Relaxed structures from a DFT study of interstitial H in ZnS (F-43m)

They can include metastable forms and reference structures, such as a clean host or a free molecule. Learned potentials proposed many of the starting structures, and made any amorphous part.

A periodic cell (HS27Zn27, charge +1), relaxed in r2SCAN:
55
Lattice="-8.0852 0 8.0852 0 8.0852 8.0852 -8.0852 8.0852 0" pbc="T T T"
Zn -2.715 2.696 0.029
Zn -2.713 0.036 2.699
Zn -5.387 2.696 2.697
Zn -2.699 5.39 2.696
Zn -0.069 2.818 2.808
Zn -5.321 7.998 2.766
S -4.041 4.035 4.043
S -6.747 6.723 4.044
S -9.427 9.428 4.046
Zn -2.739 8.085 5.346
Zn -5.385 0.037 5.368
Zn -8.056 2.697 5.365
Zn -2.696 2.698 5.39
Zn -10.771 5.402 5.399
Zn -5.389 5.389 5.387
Zn -8.082 8.09 5.399
Zn -5.386 10.787 5.423
S -6.744 4.041 6.737
S -9.427 6.739 6.743
S -4.041 6.732 6.735
S -12.125 9.427 6.742
S -6.736 9.427 6.738
S -9.432 12.126 6.739
Zn -0.405 7.661 7.676
Zn -5.287 2.808 8.017
Zn -8.082 5.407 8.088
Zn -2.721 5.37 8.082
Zn -10.772 8.09 8.087
Zn -5.397 8.085 8.082
Zn -8.09 10.774 8.081
Zn -5.386 13.439 8.109
H -15.492 9.014 8.79
S -9.432 4.042 9.428
S -12.127 6.724 9.423
S -6.735 6.735 9.435
S -9.433 9.426 9.434
S -4.051 9.424 9.431
S -6.739 12.104 9.431
S -12.104 12.148 9.467
S -9.452 14.789 9.461
S -14.637 9.642 9.627
Zn -5.38 5.436 10.789
Zn -8.089 8.085 10.773
Zn -10.75 10.786 10.783
Zn -8.061 13.44 10.783
S -9.435 6.733 12.13
S -6.739 9.424 12.117
S -12.134 9.454 12.122
S -9.424 12.125 12.142
S -12.111 14.837 12.142
S -14.786 12.154 12.157
Zn -8.088 5.373 13.453
S -9.46 9.443 14.793
S -12.111 12.125 14.833
S -14.79 14.791 14.803

A periodic cell (HS27Zn27, charge -1), relaxed in r2SCAN with forces of up to 0.11 eV/Å left:
55
Lattice="-8.0852 0 8.0852 0 8.0852 8.0852 -8.0852 8.0852 0" pbc="T T T"
Zn -0.019 0.038 0.02
Zn -2.71 2.725 0.038
Zn -5.427 5.434 0.058
Zn -2.692 0.082 2.697
Zn -5.406 2.709 2.706
Zn -0.039 2.725 2.712
Zn -8.081 5.424 2.703
Zn -2.705 5.41 2.707
Zn -5.406 8.106 2.714
S -4.053 4.052 4.056
S -6.749 6.758 4.062
S -9.429 9.451 4.071
Zn -5.427 0.084 5.429
Zn -8.088 2.725 5.407
Zn -2.705 2.709 5.409
Zn -5.403 5.409 5.405
Zn -0.055 5.43 5.428
Zn -2.715 8.108 5.405
Zn -8.134 8.067 5.461
S -9.513 6.65 6.671
S -6.731 9.425 6.735
S -6.755 4.067 6.759
S -4.057 6.758 6.753
S -12.13 9.451 6.776
S -9.445 12.135 6.766
Zn -10.744 8.048 8.047
Zn -5.405 2.725 8.089
Zn -2.701 5.42 8.082
Zn -8.095 5.49 8.102
Zn -5.458 8.066 8.137
Zn -8.078 10.758 8.08
S -9.441 4.07 9.442
S -9.416 9.392 9.424
S -4.066 9.449 9.433
S -12.085 12.105 9.374
S -9.448 14.852 9.45
S -6.658 6.644 9.525
S -12.137 6.767 9.456
S -14.839 9.462 9.456
S -6.763 12.136 9.45
Zn -8.042 8.044 10.748
Zn -10.774 10.784 10.775
Zn -13.22 13.25 11.077
S -9.452 6.767 12.142
S -12.129 9.422 12.128
S -6.772 9.452 12.133
S -9.373 12.108 12.09
S -14.951 12.127 12.195
H -12.174 12.25 12.17
S -12.141 15.031 12.15
Zn -11.074 13.252 13.223
Zn -13.416 10.889 13.421
S -9.453 9.461 14.841
S -14.844 14.852 14.847
S -12.191 12.133 14.955

A periodic cell (HS27Zn27, atomic moments summing to 0.6 μB), relaxed in r2SCAN:
55
Lattice="-8.0852 0 8.0852 0 8.0852 8.0852 -8.0852 8.0852 0" pbc="T T T"
Zn -0.012 0.018 0.015
Zn -2.701 2.7 0.017
Zn -5.41 5.407 0.029
Zn -2.69 0.046 2.692
Zn -5.403 2.71 2.706
Zn -0.015 2.701 2.702
Zn -8.089 5.407 2.705
Zn -2.705 5.4 2.707
Zn -5.4 8.096 2.711
S -4.049 4.042 4.054
S -6.746 6.741 4.059
S -9.437 9.442 4.064
Zn -5.426 0.046 5.428
Zn -8.09 2.708 5.405
Zn -2.703 2.709 5.405
Zn -5.397 5.396 5.399
Zn -0.024 5.407 5.413
Zn -8.11 8.077 5.41
Zn -2.709 8.097 5.403
Zn -5.412 10.778 5.416
S -9.458 6.717 6.745
S -4.055 6.74 6.75
S -6.747 4.048 6.752
S -12.134 9.442 6.759
S -6.762 9.412 6.764
S -9.441 12.131 6.758
Zn -5.403 2.707 8.092
Zn -8.096 5.402 8.099
Zn -2.702 5.407 8.091
Zn -10.789 8.084 8.091
Zn -5.409 8.078 8.11
Zn -8.1 10.78 8.101
S -9.445 4.043 9.448
S -14.828 9.439 9.447
S -9.439 9.415 9.443
S -4.061 9.441 9.443
S -12.132 12.129 9.427
S -6.755 12.131 9.447
S -9.443 14.83 9.448
S -12.14 6.743 9.452
S -6.738 6.718 9.463
Zn -8.089 8.082 10.79
Zn -10.784 10.787 10.787
Zn -13.455 13.458 10.842
S -9.448 6.742 12.146
S -12.139 9.436 12.143
S -6.755 9.442 12.137
S -9.423 12.13 12.137
S -12.143 14.909 12.145
S -14.864 12.118 12.16
H -12.15 12.412 12.15
Zn -10.84 13.461 13.457
S -9.442 9.44 14.833
S -14.839 14.83 14.845
S -12.153 12.122 14.869

A periodic cell (HS27Zn27, charge +1), relaxed in r2SCAN with forces of up to 0.33 eV/Å left:
55
Lattice="-8.0852 0 8.0852 0 8.0852 8.0852 -8.0852 8.0852 0" pbc="T T T"
Zn -2.683 2.685 0.018
Zn -5.469 7.974 2.558
Zn -5.37 2.682 2.689
Zn -8.069 5.377 2.695
Zn -2.682 5.361 2.695
Zn -10.766 8.078 2.692
Zn -8.087 10.768 2.697
S -4.024 4.017 4.038
S -6.735 6.699 4.045
S -9.418 9.413 4.039
H -4.964 8.449 4.979
Zn -8.036 2.652 5.4
Zn -10.781 5.406 5.396
Zn -5.368 5.351 5.383
Zn -8.087 8.081 5.385
Zn -10.764 10.766 5.381
Zn -8.073 13.458 5.398
Zn -2.546 7.982 5.48
Zn -5.452 10.895 5.474
S -6.722 4.024 6.737
S -9.409 6.718 6.736
S -4.03 6.702 6.749
S -12.111 9.408 6.725
S -9.424 12.102 6.743
S -6.735 9.421 6.75
Zn -13.471 10.739 8.049
Zn -8.073 5.375 8.084
Zn -10.78 8.065 8.052
Zn -5.374 8.082 8.099
Zn -8.068 10.77 8.079
Zn -10.768 13.463 8.079
Zn -5.388 13.459 8.086
Zn -8.074 16.135 8.088
S -9.414 4.025 9.431
S -12.096 6.701 9.415
S -6.721 6.717 9.424
S -14.827 9.421 9.417
S -9.409 9.38 9.428
S -4.024 9.414 9.433
S -12.153 12.108 9.422
S -6.73 12.102 9.438
S -9.425 14.789 9.439
Zn -10.468 11.065 10.48
Zn -8.036 8.062 10.797
Zn -13.468 13.491 10.795
S -9.401 6.701 12.112
S -6.708 9.409 12.126
S -14.82 12.121 12.113
S -12.109 14.808 12.125
S -9.407 12.105 12.167
S -12.263 9.243 12.288
Zn -13.463 16.149 13.474
S -9.4 9.423 14.847
S -12.094 12.125 14.84
S -14.809 14.797 14.823

A periodic cell (HS27Zn27, charge +1), relaxed in r2SCAN with forces of up to 0.38 eV/Å left:
55
Lattice="-8.0852 0 8.0852 0 8.0852 8.0852 -8.0852 8.0852 0" pbc="T T T"
Zn -5.383 8.075 2.695
H -8.828 8.348 3.113
S -4.072 4.027 3.997
S -6.738 6.711 4.038
S -9.324 9.302 3.957
Zn -5.406 5.383 5.387
Zn -2.7 8.076 5.385
Zn -8 8.015 5.505
Zn -2.991 2.92 5.632
S -6.736 4.016 6.732
S -9.439 6.706 6.746
S -4.039 6.705 6.729
S -9.415 12.086 6.725
S -12.156 9.371 6.75
S -6.716 9.43 6.756
Zn -8.082 5.367 8.084
Zn -5.4 8.046 8.07
Zn -10.772 8.056 8.105
Zn -8.09 10.743 8.112
Zn -13.495 10.764 8.095
Zn -10.789 13.442 8.07
Zn -5.393 13.462 8.083
S -9.439 4.022 9.427
S -12.137 6.713 9.433
S -6.738 6.707 9.43
S -14.823 9.406 9.426
S -9.44 9.404 9.438
S -4.08 9.441 9.396
S -12.126 12.096 9.424
S -6.755 12.117 9.426
S -9.447 14.788 9.42
Zn -2.943 7.915 10.616
Zn -8.023 2.752 10.73
Zn -10.768 5.394 10.764
Zn -8.092 8.059 10.773
Zn -5.446 10.75 10.77
Zn -10.787 10.761 10.782
Zn -13.491 13.436 10.767
Zn -8.099 13.442 10.792
S -9.442 6.718 12.125
S -12.131 9.41 12.127
S -6.759 9.405 12.125
S -14.818 12.11 12.142
S -9.441 12.098 12.128
S -12.163 14.769 12.151
Zn -8.089 5.396 13.453
Zn -5.441 8.059 13.464
Zn -13.457 10.77 13.471
Zn -8.094 10.767 13.477
Zn -10.771 13.444 13.477
S -9.44 9.411 14.817
S -12.129 12.114 14.825
S -14.84 14.794 14.831
Zn -10.771 10.775 16.149
Zn -8.095 8.084 16.151

A periodic cell (HS27Zn27, atomic moments summing to 0.6 μB), relaxed in r2SCAN:
55
Lattice="-8.0852 0 8.0852 0 8.0852 8.0852 -8.0852 8.0852 0" pbc="T T T"
Zn -2.697 0.003 2.694
Zn -5.394 2.698 2.695
Zn -8.086 5.393 2.694
S -4.042 4.039 4.04
S -6.739 6.731 4.043
S -9.434 9.425 4.043
Zn -5.386 0.004 5.388
Zn -8.075 2.716 5.38
Zn -2.695 2.696 5.386
Zn -10.781 5.395 5.391
Zn -5.404 5.384 5.382
Zn -8.085 8.088 5.39
Zn -2.62 8.016 5.458
H -1.481 6.897 6.547
S -6.734 4.036 6.745
S -9.429 6.73 6.739
S -12.122 9.426 6.735
S -6.738 9.429 6.738
S -9.435 12.113 6.738
S -4.087 6.713 6.756
Zn -10.79 2.716 8.094
Zn -13.475 5.393 8.081
Zn -8.085 5.393 8.087
Zn -16.162 8.092 8.089
Zn -10.779 8.085 8.083
Zn -5.405 8.092 8.093
Zn -13.472 10.778 8.088
Zn -8.085 10.783 8.084
Zn -10.787 13.47 8.092
S -9.426 4.033 9.437
S -12.129 6.731 9.43
S -6.732 6.726 9.436
S -9.434 9.429 9.428
S -4.045 9.429 9.432
S -6.737 12.125 9.431
S -9.433 14.818 9.439
S -14.803 9.426 9.452
S -12.125 12.102 9.451
Zn -10.788 5.383 10.762
Zn -13.454 8.092 10.803
Zn -8.076 8.096 10.758
Zn -16.164 10.779 10.784
Zn -10.785 10.761 10.802
Zn -13.471 13.47 10.783
S -9.406 6.708 12.071
S -6.739 9.425 12.127
S -14.803 12.104 12.131
S -9.434 12.126 12.128
S -12.126 14.819 12.128
S -12.082 9.383 12.172
Zn -13.453 10.759 13.469
Zn -16.165 13.467 13.47
S -9.41 9.482 14.844
S -12.129 12.124 14.821
S -14.813 14.817 14.818

A periodic cell (HS27Zn27, atomic moments summing to 0.6 μB), relaxed in r2SCAN:
55
Lattice="-8.0852 0 8.0852 0 8.0852 8.0852 -8.0852 8.0852 0" pbc="T T T"
Zn -2.674 2.688 0.015
Zn -5.356 5.372 0.036
Zn -8.076 8.092 0.032
Zn -5.367 2.702 2.698
Zn -8.069 5.388 2.705
Zn -2.684 5.38 2.706
Zn -10.75 8.086 2.703
Zn -5.372 8.08 2.708
Zn -8.072 10.773 2.706
S -4.026 4.032 4.058
S -6.72 6.727 4.054
S -9.413 9.425 4.057
Zn -8.077 2.703 5.41
Zn -10.748 5.378 5.412
Zn -5.374 5.389 5.401
Zn -8.068 8.082 5.401
Zn -2.689 8.086 5.404
Zn -10.768 10.774 5.409
Zn -5.367 10.769 5.411
S -12.133 9.399 6.722
S -9.407 12.129 6.733
S -6.721 4.035 6.751
S -9.413 6.73 6.752
S -4.025 6.729 6.751
S -6.723 9.426 6.752
Zn -8.069 5.387 8.095
Zn -10.772 8.089 8.086
Zn -5.372 8.085 8.091
Zn -13.451 10.771 8.086
Zn -8.082 10.78 8.09
Zn -10.762 13.465 8.092
S -9.414 4.033 9.447
S -12.104 6.729 9.448
S -6.718 6.727 9.432
S -14.799 9.426 9.45
S -9.415 9.417 9.444
S -4.022 9.419 9.449
S -12.115 12.119 9.442
S -6.725 12.113 9.443
S -9.419 14.808 9.446
Zn -8.058 8.071 10.802
Zn -10.766 10.777 10.781
Zn -13.469 13.483 10.809
S -9.44 6.733 12.138
S -12.11 9.427 12.139
S -6.727 9.46 12.133
S -14.798 12.093 12.144
S -9.417 12.116 12.136
S -12.07 14.803 12.135
H -6.685 6.775 12.303
Zn -5.416 8.038 13.437
Zn -16.118 13.504 13.471
S -9.415 9.419 14.837
S -12.105 12.117 14.839
S -14.804 14.808 14.895

A periodic cell (HS27Zn27, charge -1), relaxed in r2SCAN with forces of up to 0.16 eV/Å left:
55
Lattice="-8.0852 0 8.0852 0 8.0852 8.0852 -8.0852 8.0852 0" pbc="T T T"
Zn -5.428 2.781 2.719
Zn -8.087 5.414 2.7
Zn -2.709 5.393 2.704
Zn -5.409 8.094 2.697
Zn -8.158 10.74 2.751
S -9.525 9.328 3.978
S -4.052 4.057 4.073
S -6.764 6.759 4.051
Zn -10.76 10.735 5.345
Zn -5.437 0.037 5.43
Zn -8.103 2.728 5.395
Zn -10.798 5.406 5.413
Zn -5.418 5.415 5.377
Zn -8.104 8.171 5.405
Zn -8.107 13.447 5.401
Zn -5.462 10.736 5.452
S -4.003 6.704 6.647
S -9.454 6.75 6.742
S -9.443 12.075 6.735
S -6.756 4.062 6.75
S -6.678 9.326 6.826
S -12.147 9.446 6.751
Zn -8.054 10.731 8.043
Zn -8.081 0.029 8.081
Zn -5.408 2.708 8.095
Zn -10.78 2.772 8.076
Zn -8.123 5.417 8.09
Zn -2.708 5.405 8.09
Zn -10.796 8.098 8.088
Zn -5.413 13.48 8.088
Zn -5.096 7.817 8.404
S -12.142 6.735 9.436
S -14.841 9.447 9.446
S -9.457 9.447 9.441
S -4.058 9.639 9.448
S -12.145 12.106 9.438
S -6.777 12.136 9.428
S -9.359 14.801 9.389
S -9.43 4.054 9.45
S -6.855 6.711 9.502
H -4.069 6.892 9.46
Zn -3.001 7.844 10.521
Zn -5.403 5.409 10.785
Zn -8.138 8.115 10.805
Zn -10.806 10.792 10.785
S -9.45 6.732 12.147
S -12.153 9.444 12.133
S -6.763 9.462 12.134
S -14.852 12.084 12.148
S -9.452 12.145 12.129
S -12.212 14.797 12.247
Zn -10.788 8.115 13.459
S -9.448 9.459 14.83
S -12.159 12.136 14.814
S -14.851 14.82 14.828

A periodic cell (HS27Zn27, charge -1), relaxed in r2SCAN:
55
Lattice="-8.0852 0 8.0852 0 8.0852 8.0852 -8.0852 8.0852 0" pbc="T T T"
Zn -2.692 0.066 2.653
Zn -5.341 2.709 2.653
Zn -5.432 8.053 2.704
S -4.038 4.071 4.005
S -6.812 6.67 3.95
S -9.409 9.44 4.008
Zn -5.371 0.038 5.339
Zn -2.688 2.712 5.311
Zn -5.391 5.473 5.342
Zn -8.007 8.1 5.345
Zn -8.076 2.722 5.358
Zn -10.774 5.421 5.363
Zn -2.733 8.056 5.398
Zn -5.43 10.742 5.401
S -9.405 12.156 6.549
S -6.726 4.063 6.694
S -9.418 6.76 6.694
S -12.112 9.46 6.696
S -3.992 6.67 6.768
S -6.801 9.479 6.762
Zn -8.053 0.069 8.022
Zn -5.39 2.726 8.046
Zn -13.408 5.435 8.013
Zn -8.076 5.416 8.043
Zn -10.771 8.099 8.039
Zn -5.388 8.102 7.968
Zn -10.573 13.315 8.22
Zn -8.324 11.066 8.294
H -9.359 12.224 9.329
S -9.421 4.056 9.394
S -12.111 6.767 9.401
S -6.725 6.759 9.388
S -14.794 9.449 9.401
S -9.466 9.389 9.439
S -4.043 9.439 9.37
S -12.166 12.104 9.442
S -6.576 12.155 9.369
S -9.42 14.981 9.374
Zn -8.289 13.282 10.504
Zn -8.072 2.712 10.743
Zn -10.769 5.414 10.744
Zn -5.393 5.417 10.739
Zn -8.069 8.097 10.743
Zn -10.796 10.771 10.771
S -9.424 6.766 12.091
S -12.159 9.4 12.128
S -6.724 9.46 12.082
S -14.795 12.132 12.086
S -9.471 12.11 12.145
S -12.113 14.847 12.08
Zn -8.044 5.43 13.392
S -9.432 9.448 14.767
S -12.113 12.134 14.767
S -14.799 14.851 14.773
Zn -10.773 10.799 16.128

A periodic cell (HS27Zn27, charge +1), relaxed in r2SCAN with forces of up to 0.18 eV/Å left:
55
Lattice="-8.0852 0 8.0852 0 8.0852 8.0852 -8.0852 8.0852 0" pbc="T T T"
S -4.066 4.056 4.029
S -6.763 6.729 4.031
S -9.475 9.467 4.008
Zn -8.339 7.953 5.24
Zn -2.752 2.699 5.377
Zn -5.409 5.381 5.394
H -6.155 8.44 5.756
S -6.643 9.338 6.649
S -6.75 4.041 6.734
S -4.051 6.736 6.722
S -12.147 9.434 6.732
S -9.463 12.146 6.687
S -9.472 6.715 6.764
Zn -10.77 2.706 8.084
Zn -5.404 2.706 8.08
Zn -8.08 5.386 8.087
Zn -2.719 5.415 8.07
Zn -10.837 8.09 8.078
Zn -5.323 8.032 8.178
Zn -8.383 11.034 8.314
S -9.442 4.055 9.433
S -12.159 6.736 9.438
S -6.749 6.729 9.44
S -14.841 9.44 9.423
S -9.458 9.402 9.436
S -4.04 9.451 9.438
S -12.13 12.129 9.418
S -6.729 12.116 9.416
S -9.44 14.821 9.418
Zn -8.087 2.718 10.756
Zn -10.792 5.405 10.772
Zn -5.389 5.394 10.776
Zn -13.5 8.111 10.757
Zn -8.077 8.088 10.793
Zn -2.715 8.085 10.76
Zn -10.803 10.791 10.779
Zn -5.4 10.77 10.797
Zn -8.106 13.477 10.761
S -9.449 6.747 12.115
S -12.136 9.438 12.116
S -6.75 9.434 12.129
S -14.838 12.137 12.119
S -9.439 12.124 12.116
S -12.133 14.825 12.122
Zn -8.083 5.434 13.449
Zn -13.413 10.883 13.42
Zn -10.78 8.102 13.47
Zn -5.401 8.093 13.466
Zn -8.096 10.788 13.473
Zn -10.8 13.473 13.46
S -9.445 9.438 14.815
S -12.124 12.141 14.838
S -14.839 14.834 14.813
Zn -13.49 13.511 16.143
Zn -8.1 8.104 16.157

A periodic cell (HS27Zn27, atomic moments summing to 0.6 μB), relaxed in r2SCAN with forces of up to 0.10 eV/Å left:
55
Lattice="-8.0852 0 8.0852 0 8.0852 8.0852 -8.0852 8.0852 0" pbc="T T T"
Zn -5.393 5.409 0.024
Zn -8.079 8.092 0.024
Zn -2.704 0.012 2.707
Zn -5.39 2.699 2.708
Zn -8.079 5.406 2.706
Zn -2.703 5.415 2.738
Zn -5.387 8.099 2.716
Zn -8.073 10.782 2.731
S -4.043 4.041 4.061
S -6.734 6.745 4.062
S -9.436 9.436 4.058
Zn -5.391 0.01 5.398
Zn -8.093 2.72 5.419
Zn -10.771 5.393 5.416
Zn -5.372 5.41 5.399
Zn -8.075 8.111 5.4
Zn -2.697 8.094 5.408
Zn -10.778 10.792 5.409
Zn -5.391 10.792 5.408
Zn -8.082 13.488 5.41
S -6.69 4.039 6.747
S -9.442 6.788 6.745
S -4.038 6.745 6.76
S -12.13 9.438 6.751
S -6.734 9.442 6.757
S -9.429 12.133 6.756
H -9.337 4.125 6.885
Zn -8.142 5.348 8.048
Zn -10.757 2.729 8.088
Zn -10.788 8.114 8.111
Zn -5.397 8.091 8.108
Zn -13.461 10.785 8.111
Zn -8.083 10.793 8.102
Zn -10.776 13.486 8.102
S -6.766 6.715 9.416
S -4.038 9.443 9.44
S -6.735 12.134 9.45
S -9.442 4.042 9.505
S -12.124 6.746 9.456
S -14.818 9.439 9.455
S -9.429 9.441 9.453
S -12.124 12.137 9.453
S -9.431 14.829 9.452
Zn -5.402 5.41 10.785
Zn -8.076 8.087 10.785
Zn -10.781 10.791 10.794
S -12.124 9.441 12.149
S -6.742 9.438 12.144
S -14.817 12.136 12.15
S -9.428 12.135 12.127
S -12.128 14.821 12.142
S -9.426 6.75 12.152
S -9.428 9.418 14.842
S -12.144 12.138 14.844
S -14.82 14.831 14.843

A periodic cell (HS27Zn27, atomic moments summing to 0.6 μB), relaxed in r2SCAN with forces of up to 0.11 eV/Å left:
55
Lattice="-8.0852 0 8.0852 0 8.0852 8.0852 -8.0852 8.0852 0" pbc="T T T"
Zn -0.005 2.688 2.683
Zn -2.748 5.429 2.741
H -3.892 6.555 3.859
S -4.043 3.952 4.04
S -6.733 6.693 4.022
S -9.421 9.391 4.027
Zn -5.381 5.351 5.373
Zn -8.071 8.053 5.367
Zn -2.678 8.06 5.381
Zn -10.76 10.73 5.389
Zn -5.375 10.742 5.371
Zn -8.052 13.432 5.388
S -6.744 4.01 6.744
S -9.415 6.701 6.716
S -4.028 6.691 6.726
S -12.122 9.393 6.732
S -6.724 9.389 6.72
S -9.419 12.087 6.722
Zn -5.392 13.425 8.044
Zn -8.097 5.36 8.094
Zn -10.757 8.06 8.056
Zn -5.37 8.054 8.062
Zn -8.07 10.747 8.063
Zn -13.473 10.756 8.077
Zn -2.691 10.771 8.087
Zn -10.765 13.444 8.07
Zn -8.083 16.153 8.073
S -12.144 6.715 9.36
S -6.717 6.704 9.412
S -14.829 9.41 9.423
S -9.415 9.394 9.414
S -4.034 9.391 9.421
S -12.114 12.093 9.417
S -6.727 12.087 9.415
S -9.417 14.781 9.419
S -9.459 4.033 9.454
Zn -13.465 8.062 10.762
Zn -8.061 8.058 10.754
Zn -5.394 10.733 10.754
Zn -10.762 10.756 10.757
Zn -13.461 13.449 10.763
Zn -8.078 13.438 10.763
Zn -10.769 16.137 10.764
S -9.371 6.714 12.138
S -12.105 9.405 12.108
S -6.733 9.394 12.116
S -14.8 12.089 12.117
S -9.422 12.089 12.114
S -12.118 14.788 12.115
Zn -8.076 10.757 13.468
Zn -10.768 13.45 13.457
Zn -13.466 16.143 13.46
S -9.426 9.418 14.823
S -12.116 12.087 14.795
S -14.814 14.792 14.816

A periodic cell (HS27Zn27, charge -1), relaxed in r2SCAN:
55
Lattice="-8.0852 0 8.0852 0 8.0852 8.0852 -8.0852 8.0852 0" pbc="T T T"
Zn -2.721 2.71 0.045
Zn -5.438 5.43 0.008
Zn -0.177 0.17 0.243
H -1.29 1.256 1.476
Zn -0.304 2.374 2.451
Zn -2.544 0.143 2.621
Zn -5.413 2.696 2.759
Zn -8.079 5.348 2.774
Zn -2.703 5.404 2.765
Zn -5.354 8.068 2.767
S -4.048 4.033 4.111
S -6.74 6.73 4.106
S -9.464 9.411 4.254
Zn -8.086 2.701 5.437
Zn -10.84 5.426 5.416
Zn -2.703 8.087 5.439
Zn -5.462 10.84 5.387
Zn -5.393 5.393 5.452
Zn -8.078 8.068 5.493
Zn -10.798 10.794 5.499
S -6.736 4.038 6.801
S -9.45 6.715 6.796
S -4.046 6.733 6.804
S -12.141 9.414 6.793
S -6.73 9.436 6.796
S -9.425 12.135 6.798
Zn -8.085 5.409 8.144
Zn -10.793 8.079 8.139
Zn -5.408 8.087 8.149
Zn -13.433 10.799 8.132
Zn -8.093 10.782 8.139
Zn -10.796 13.444 8.14
S -9.485 4.115 9.448
S -12.136 6.715 9.483
S -6.74 6.732 9.498
S -14.672 9.414 9.469
S -9.445 9.427 9.49
S -4.102 9.454 9.477
S -12.14 12.136 9.51
S -6.736 12.123 9.484
S -9.44 14.694 9.507
Zn -8.097 8.084 10.838
Zn -10.797 10.783 10.841
Zn -13.515 13.458 10.909
S -14.937 12.062 12.087
S -12.124 14.867 12.133
S -9.439 6.733 12.194
S -12.139 9.438 12.204
S -6.746 9.424 12.191
S -9.452 12.12 12.203
Zn -16.112 13.463 13.509
Zn -13.495 16.118 13.538
S -9.466 9.464 14.824
S -12.174 12.142 14.849
S -14.901 14.873 14.911

A periodic cell (HS27Zn27, charge -1), relaxed in r2SCAN with forces of up to 0.18 eV/Å left:
55
Lattice="-8.0852 0 8.0852 0 8.0852 8.0852 -8.0852 8.0852 0" pbc="T T T"
Zn -2.703 2.732 0.034
Zn -5.423 5.435 0.047
Zn -2.689 0.089 2.69
Zn -5.405 2.711 2.702
Zn -0.033 2.734 2.707
Zn -8.073 5.434 2.697
S -4.05 4.052 4.056
S -6.745 6.765 4.061
S -9.425 9.453 4.069
Zn -5.426 0.084 5.426
Zn -8.078 2.729 5.406
Zn -2.699 2.71 5.407
Zn -5.4 5.413 5.401
Zn -0.045 5.432 5.423
Zn -8.154 8.052 5.457
S -9.522 6.641 6.68
S -4.057 6.765 6.749
S -6.75 4.071 6.753
S -6.759 9.4 6.765
S -12.127 9.452 6.77
S -9.441 12.139 6.764
Zn -10.748 8.049 8.049
Zn -8.099 0.052 8.1
Zn -5.404 2.727 8.079
Zn -2.697 5.433 8.076
Zn -8.091 5.489 8.098
Zn -8.102 10.762 8.103
Zn -5.455 8.049 8.156
S -12.084 12.109 9.35
S -9.439 4.073 9.442
S -9.436 9.393 9.443
S -4.066 9.453 9.427
S -6.761 12.138 9.444
S -9.439 14.86 9.443
S -6.669 6.637 9.533
S -12.14 6.762 9.455
S -14.832 9.467 9.452
Zn -10.788 5.412 10.789
Zn -8.046 8.046 10.75
Zn -13.484 8.114 10.797
Zn -10.79 10.811 10.793
Zn -13.19 13.225 11.097
S -9.452 6.761 12.144
S -12.139 9.426 12.14
S -6.767 9.452 12.13
S -9.347 12.114 12.089
H -12.143 12.294 12.142
S -12.137 15.039 12.148
S -14.937 12.11 12.206
Zn -11.094 13.226 13.198
Zn -10.797 8.114 13.483
Zn -13.484 10.81 13.49
S -9.449 9.466 14.834
S -14.845 14.858 14.846
S -12.201 12.114 14.944

A periodic cell (HS27Zn27, charge -1), relaxed in r2SCAN with forces of up to 0.11 eV/Å left:
55
Lattice="-8.0852 0 8.0852 0 8.0852 8.0852 -8.0852 8.0852 0" pbc="T T T"
Zn -5.497 5.514 0.059
Zn -7.773 7.78 0.324
H -6.811 6.729 1.319
Zn -7.962 5.588 2.519
S -4.071 4.09 4.018
S -9.466 9.477 4.023
S -6.75 6.806 4.098
Zn -2.725 2.748 5.367
Zn -5.415 5.44 5.386
Zn -8.12 8.142 5.391
S -6.766 4.082 6.713
S -9.458 6.777 6.718
S -4.059 6.792 6.704
S -12.154 9.474 6.712
S -6.752 9.478 6.711
S -9.459 12.17 6.716
Zn -5.408 2.769 8.056
Zn -8.106 5.435 8.065
Zn -2.763 5.422 8.053
Zn -10.791 8.137 8.059
Zn -5.406 8.134 8.062
Zn -8.119 10.8 8.053
S -9.461 4.084 9.409
S -12.102 6.794 9.414
S -6.756 6.779 9.415
S -9.461 9.475 9.419
S -4.063 9.486 9.401
S -6.752 12.075 9.396
S -12.145 12.153 9.429
S -9.614 14.837 9.447
S -14.807 9.574 9.453
Zn -13.526 8.109 10.738
Zn -8.12 2.768 10.768
Zn -10.795 5.444 10.755
Zn -5.411 5.43 10.762
Zn -8.109 8.133 10.766
Zn -2.769 8.145 10.775
Zn -5.408 10.805 10.765
Zn -10.773 10.851 10.816
S -9.465 6.786 12.111
S -12.124 9.466 12.124
S -6.77 9.482 12.111
S -14.833 12.155 12.115
S -9.389 12.206 12.087
S -12.146 14.847 12.117
Zn -8.117 5.426 13.422
Zn -5.406 8.138 13.417
Zn -10.786 13.473 13.448
Zn -10.741 8.199 13.513
Zn -13.445 10.839 13.469
Zn -8.173 10.8 13.489
S -14.802 14.827 14.679
S -12.137 12.179 14.838
S -9.343 9.39 14.906
Zn -10.752 10.787 16.091
